DFT results

HSE06 gives AlBr3Cl2SeTeY2 (space group C2/c) a calculated band gap of 3.55 eV.

r²SCAN+U predicts that mullite-type Bi2Fe4O9 has a calculated band gap of 2.60 eV. When it is measured, the band gap is 2.1 eV (approximate value).

HSE06 predicts that Be2C3Si2 (space group P42/nmc) has a calculated band gap of 1.59 eV.

HSE06 gives Bi2PtSr4 (space group I-42d) a calculated band gap of 0.96 eV.

r²SCAN+U predicts that Mn2PtO6 (space group Pnnm) has a calculated band gap of 0.55 eV.

r²SCAN+rVV10 predicts that KLaSe2 (space group R-3m) has a calculated band gap of 2.58 eV.

r²SCAN+rVV10 gives Co4Sb9As3 (space group R3) a calculated band gap of 0.35 eV.

HSE06 gives Cs2Te3 (space group Pnma) a calculated band gap of 1.41 eV.

r2SCAN gives ordered LuI2.5Cl0.5 (space group C2) a calculated band gap of 3.33 eV.

HSE06 gives (NH4)2PbBiTe2F3 (space group R3m) a calculated band gap of 1.84 eV.

r2SCAN predicts that Nb5Se4 (space group I4/m) has a calculated band gap of 0.00 eV. Experiment gives it a band gap of 0 eV (a metal, no gap).

HSE06 predicts that Li5ErO4 (space group P2/c) (remark: 4f levels left out) has a calculated band gap of 6.76 eV.

HSE06 predicts that As12BaCs11YZr5 (space group P1) has a calculated band gap of 1.24 eV.

DD-r²SCANH with spin-orbit coupling predicts that Cs2MgTe2 (space group Cmc21) has a calculated band gap of 2.90 eV.

HSE06 gives ZnGa2GeN4 (space group I-42m) a calculated band gap of 2.95 eV. Experiment gives ZnGa2GeN4 (alloy, P63mc) a band gap of 3.02 eV.

HSE06 gives Pd3Pt5Se8 (space group Pmmm) a calculated band gap of 0.40 eV.

HSE06 predicts that ClF6O2P (space group C2/c) has a calculated band gap of 3.72 eV.

r²SCAN+rVV10 predicts that Cl4Hg2Zn (space group Pnma) has a calculated band gap of 3.08 eV.

G0W0 with spin-orbit coupling gives ordered Hg0.5Zn0.5S (space group I-42d) a calculated band gap of 1.75 eV.

TASK gives 2H delafossite AlAuO2 a calculated band gap of 1.37 eV.

HSE06 predicts that O12Si5Zn2 (space group P212121) has a calculated band gap of 5.78 eV.

HSE06 predicts that HgK2SiTe6Zn2 (space group C2/c) has a calculated band gap of 1.79 eV.

HSE06+D3 predicts that NaO6ScTe2 (space group R3) has a calculated band gap of 4.45 eV.

r2SCAN gives ErInO3 (space group R3c) (remark: 4f levels left out) a calculated band gap of 3.22 eV.

HSE06 predicts that Al4Cu4P12Se4Si7 (space group P-4) has a calculated band gap of 1.92 eV.

HSE06 predicts that CaMg2P2 (space group P-3m1) has a calculated band gap of 2.09 eV.

HSE06 predicts that O16Po7Pt (space group C2/c) has a calculated band gap of 2.86 eV.

r²SCAN+rVV10 predicts that KGeSb (space group P63mc) has a calculated band gap of 0.58 eV.

HSE06 gives CaLiO6TaTi (space group P42/n) a calculated band gap of 4.03 eV.

DD-RSH-CAM with spin-orbit coupling predicts that beta-Ga2O3 (space group C2/m) has a calculated band gap of 5.67 eV. Experiment gives it a band gap of 4.8 eV.

HSE06 gives KNaLi2Mg2Si2S8 (space group P-4) a calculated band gap of 4.48 eV.

r2SCAN gives In2Mo6Se7 (space group R3) a calculated band gap of 0.39 eV.